Formula  Space group  Case  Theory  Remark  Result  experiment
GaAlRu₈TaZr₅  P2/m  -  DFT-r2SCAN  -  mass density 9.910 g/cm3; average nearest-neighbor distance ⟨dNN⟩ 2.705 Å; a-axis length 7.802 Å; b 4.501 Å; unit-cell parameter c 7.805 Å; interaxial angle β in the conventional cell 109.5 °  -
ReMoS₃Te  Pm  Sb substitutional on Mo (Sb(Mo)) (3-fold site), substituted fraction x = 1/4  SOGGA  -  D(E) averaged from about 0.4 eV below to about 0.4 eV above EF 0.357 states/eV per atom  -
Pb₄SSeTe₂  C2/m  (010)-oriented surface, 4.4 Å thick  DFT-HSE06  -  ionization potential 5.15 eV  -
BiAgPd₆  P4/mmm  neutral Bi-site vacancy (V(Bi)), 32-atom supercell, referenced to the pure elements  DFT-PBEsol  -  energy of formation 3.18 eV  -
ZrAg₃LiSe₄  P-43m  -  LAK  -  calculated bandgap energy 1.89 eV  -
AlGaPSb  P2/m  neutral Ga on the P site (Ga(P)), 32 atoms per supercell  B1WC  doubtful: a missing or small moment may come from starting with too little spin, or none  total magnetization of the cell 0.000 μ_B; max. atomic spin moment ms 0.000 μ_B  -
Zn₃K₂O₄  C2/c  S substitutional on O (S(O)) (site 1 of 2), substituted fraction x = 1/16  r²SCAN+D3(BJ)-ATM  doubtful: it includes the strain energy of another functional's geometry  substitution energy 1.18 eV  -
Bi₂PtSe  R-3m  Te substitutional on Se (Te(Se)), substituted fraction x = 1/7  DFT (LDA)  -  D(E) averaged from about 0.4 eV below to about 0.4 eV above EF 0.486 states/eV per atom  -
NiHf₂Si₃  Fmmm  -  r²SCAN+rVV10  -  D(E) averaged from about 0.4 eV below to about 0.4 eV above EF 0.239 states/eV per atom  -
Y7Ni2TeSe  Imm2  -  PET-OMat-S (machine-learned potential)  -  bulk modulus B 60 GPa  -
HgGd  -  slab cut parallel to the (110) plane, about 13 Å thick, with lanthanum in place of the outermost gadolinium  DFT-HSE06  -  D(E) averaged from about 0.2 eV below to about 0.2 eV above EF 0.714 states/eV per atom; spin polarisation of the electronic states near the Fermi level 5.99 %; max. atomic spin moment ms 7.438 μ_B  -
Na2TiO3  -  (001) film, about 8 Å thick, with Li for the outermost Na  HSEsol  -  calculated bandgap energy 5.20 eV  -
IrCo  P-6m2  (11-20) surface, 7.9 Å film  DFT-HSE06  doubtful: it includes the strain energy of another functional's geometry  surface energy per unit area 1.95 J m-2  -
InAsF₆  R-3  -  DFT-r2SCAN  -  a-axis length 7.448 Å; unit-cell parameter c 7.564 Å; mass density 4.164 g/cm3; average nearest-neighbor distance ⟨dNN⟩ 1.895 Å; minimum distance between any two atoms 1.743 Å  a = 7.503, c = 7.746 Å (single crystal, 200 K, single-crystal X-ray diffraction)
ZnRh₃La₂  P6₃/mmc  (10-10)-oriented surface, 14.5 Å thick  DFT-r2SCAN  -  average nearest-neighbor distance ⟨dNN⟩ 2.713 Å; slab thickness between the outermost nuclei 13.22 Å; minimum distance between any two atoms 2.524 Å  -
ScAuSn  P63mc  (10-10) surface, 7.8 Å film  DFT-r2SCAN  -  surface energy per unit area 1.40 J m-2  -
K2NiF4-type K2CoF4  I4/mmm  -  DFT (LDA)  -  volume per atom 14.1 Å³ per atom  -
In2TiO5  Cmcm  neutral Ti vacancy, 32-atom cell  DFT-HSE06  -  calculated maximum gap around the Fermi energy 2.140 eV; calculated HOMO-LUMO gap 2.140 eV; total magnetization of the cell 2 μ_B; max. atomic spin moment ms 0.623 μ_B  -
RhIrTiMg  F-43m  -  TM  -  D(E) averaged from about 0.4 eV below to about 0.4 eV above EF 0.237 states/eV per atom  -
Ga4N3P  Pm  C substituting for N (site 3 of 3), 1 in 12  DFT-r2SCAN  -  a-axis length 5.536 Å; b 3.282 Å; unit-cell parameter c 5.893 Å; ⟨d⟩ from the doped site to its 4 NNs 1.976 Å; change in average atomic volume -0.039 %  -
Co₄Fe₅  I4/mmm  (110)-oriented surface, 17.8 Å thick  EAM (force field)  -  surface energy per unit area 1.69 J m-2  -
Zn₃MgO₄  I4/mmm  (100)-oriented surface, 6.4 Å thick  r²SCAN+D4  -  surface energy per unit area 1.07 J m-2  -
WNbCl₈  C2  -  rev-vdW-DF2  -  D(E) averaged from about 0.4 eV below to about 0.4 eV above EF 0.448 states/eV per atom; E_mix (ref. WCl₄ and NbCl₄, both C2/m) 11.76 meV/atom  -
Si15Cl  Cm  middle pair  DFT-r2SCAN  doubtful: it includes the strain energy of another functional's geometry  energy change ΔE on forming the pair from isolated defects -2.581 eV  -